DFT (PBE) predicts that rhombohedral CoCdO2 in R3m, #160 (remark: not the ground state) has a calculated band gap Eg of 0.00 eV.
r2SCAN meta-GGA predicts that monoclinic MoWGe2Si2 in Cm, #8 has a d_min(Si–first shell) of 2.608 Å and a longest Si bond length in the first coordination shell of 2.738 Å.
PBE0@PBE predicts that orthorhombic GeSi2N4 in Imma, #74 (+2.4% uniaxial deformation along [100]) has a calculated band gap Eg of 3.73 eV.
DFT (PBE) gives rhombohedral AgNSe3 in R3c, #161 a mass per unit volume of 5.452 g/cm^3, an average nearest-neighbour interatomic distance of 2.050 Å, a lattice parameter a of 6.002 Å, a c-axis lattice parameter of 21.02 Å and a mean first-shell distance ⟨R⟩ for the Se site of 1.883 Å.
optB88-vdW predicts that monoclinic VTi3C2N2 in Cm, #8 (remark: doubtful: it includes the strain energy of another functional's geometry) has a heat of formation of -1.34 eV per atom.
PBE+D3(BJ) gives trigonal ordered ReSe1.5Te0.5 in P3m1, #156 a total magnetic moment per atom of 0.07 Bohr magnetons per atom.
rigid-ion Morse (force field) gives akimotoite (magnesium metasilicate) an atomic volume of 9.3 Å3/atom. Experiment gives it a volume of 8.75 Å³/atom (diffraction).
HSE06@PBE predicts that monoclinic AlGa2In2As5 in C2, #5 has a calculated band gap Eg of 0.99 eV.